Simulation summary

PdSe (P63/mmc, no. 194), (10-10) facet, 6.6 Å thick film
functional: LDA
calculated band gap: 0.00 eV
observed: PdSe (B34, P42/m): band gap 0.2 eV (polycrystal, thermal gap, n-type)

HfZrN2Cl2 (R3m)
functional: r2SCAN+rVV10
calculated band gap: 2.21 eV

S4SnTi (Imma, no. 74), (110) facet, 12.5 Å thick film
functional: PBEsol
calculated band gap: 0.44 eV

hexagonal CrSi2, (0001) facet, 6.4 Å thick film
functional: r2SCAN
remark: doubtful
calculated band gap: 0.00 eV
observed: bulk CrSi2 (P6222): band gap 0.35 eV

Na3LiF4 (Pm-3m)
functional: PBE
calculated band gap: 6.67 eV

Ba2O6TeZn (Fm-3m, no. 225)
functional: revPBE
calculated band gap: 1.04 eV
observed: Ba2O6TeZn (12-layer polytype, R-3m): band gap 3.52 eV (powder, UV-visible absorption)

MnW (Cmm2, no. 35)
functional: r2SCAN
calculated band gap: 0.00 eV

rock-salt CaSe, (001) facet, 14.9 Å thick film
functional: BLYP
calculated band gap: 2.27 eV
observed: bulk CaSe (NaCl type, Fm-3m): band gap 3.85 eV (single crystal, 2 K, indirect, X conduction band to Γ valence band)

Ga2O8Sc2Si (C2/m, no. 12)
functional: PBEsol0
calculated band gap: 5.87 eV

ferruccite (BF4Na) (Cmcm, no. 63), (001) facet, 6.9 Å thick film
functional: GLLB-SC
calculated band gap: 15.01 eV

Se2SnZn (R3m, no. 160), two-dimensional crystal, number of layers: 2
functional: HSE06@PBE
calculated band gap: 1.29 eV

HgK2O2 (I4/mmm, no. 139), (100) facet, 3.9 Å thick film
functional: PBE+D3(BJ)
calculated band gap: 1.83 eV

MoSeTe (R3m), sheet, 3 layers
functional: HSE06@PBE
calculated band gap: 0.75 eV

Co4Pd3 (C2/m, no. 12), (100) facet, 15.6 Å thick film
functional: PBEsol
calculated band gap: 0.00 eV

Al3BGa2N12Sc6 (P31m, no. 157)
functional: TPSS
calculated band gap: 2.29 eV

AlGaIn2N4 (Cm, no. 8)
functional: HSE06@PBE
calculated band gap: 1.74 eV